Simulation summary

crystal, space group, system, experiment, method, remark, highest optical phonon frequency at Γ [cm^-1]
InAlPBi, P-4m2, -, -, SG4, without LO-TO splitting, 350
Hf2SnSSe5, P3m1, "+2.4% uniaxial strain along [11-20], other dimensions held", -, r²SCAN+D3(BJ), without LO-TO splitting, 293
Ta2CrIr, P4/mmm, -, -, PBEsol, without LO-TO splitting, 272
BaPt3Ni2, P6/mmm, -, -, MACE-MPA-0 (machine-learned potential), without LO-TO splitting, 229
Ba2MgS3, P-3m1, -, -, PET-OMat-S (machine-learned potential), without LO-TO splitting, 280
Rh2In3, P-3m1, -2.4% uniaxial strain along [0001], -, PBEsol, without LO-TO splitting, 227
Mg3V2O8, Cmce, +2.4% uniaxial strain along [001], -, r2SCAN, without LO-TO splitting, 924
wolframite-type NiMoO4, P2/c, -, "highest zone-centre phonon = 852 cm⁻¹ (polycrystal, 295 K, Raman spectroscopy)", r2SCAN, not the ground state; without LO-TO splitting, 840
BaSr2CaO4, Cmmm, "-2.4% biaxial strain in the (001) plane, other dimensions held", -, PBEsol, without LO-TO splitting, 450
zinc-blende CdSe, F-43m, -1.5% uniaxial strain along [110], "unstrained CdSe (zincblende, F-43m): zone-centre TO phonon = 169 cm⁻¹ (300 K)", LDA, without LO-TO splitting, 180
Bi2O2Te, I4/mmm, -0.8% biaxial strain in the (110) plane, -, PBEsol, without LO-TO splitting, 406
NbZn2, I4/mmm, -, -, PBEsol, without LO-TO splitting, 216
Y2AsN, P4/mmm, -, -, HSE06, without LO-TO splitting, 288
Tl2Ga2S3Te, P3m1, at 1 GPa, -, r²SCAN+D3(BJ), without LO-TO splitting, 283
CsMgH2F, P4/mmm, -, -, PBEsol, without LO-TO splitting, 890
CaHgBr2, R-3m, on the lattice of CaHgI2, -, r2SCAN, without LO-TO splitting, 200
L10 AuCu, P4/mmm, +1% uniaxial strain along [110], -, HSE06, without LO-TO splitting, 186
MgBe2SeS2, Cc, -1.2% uniaxial strain along [001], -, CHGNet 0.3.0+D3(BJ) (machine-learned potential), without LO-TO splitting, 511
BaAl2Se4, I4/m, on the lattice of BaFe2Se4, -, MACE-MPA-0 (machine-learned potential), without LO-TO splitting, 574
CaCu4Bi2, R-3m, -, -, HSE06, without LO-TO splitting, 163
Ca2MgNP, P4/mmm, -, -, PBEsol, without LO-TO splitting, 592
LaPdGa, P-6m2, -, -, MACE-MPA-0 (machine-learned potential), without LO-TO splitting, 159
ordered Sr0.5Ca0.5O, P4/mmm, on the lattice of CaCdO2, -, vdW-DF-cx, without LO-TO splitting, 472
In7N2P4As, R3m, -1.5% uniaxial strain along [11-20], -, PET-MAD-S 1.6 (machine-learned potential), without LO-TO splitting, 533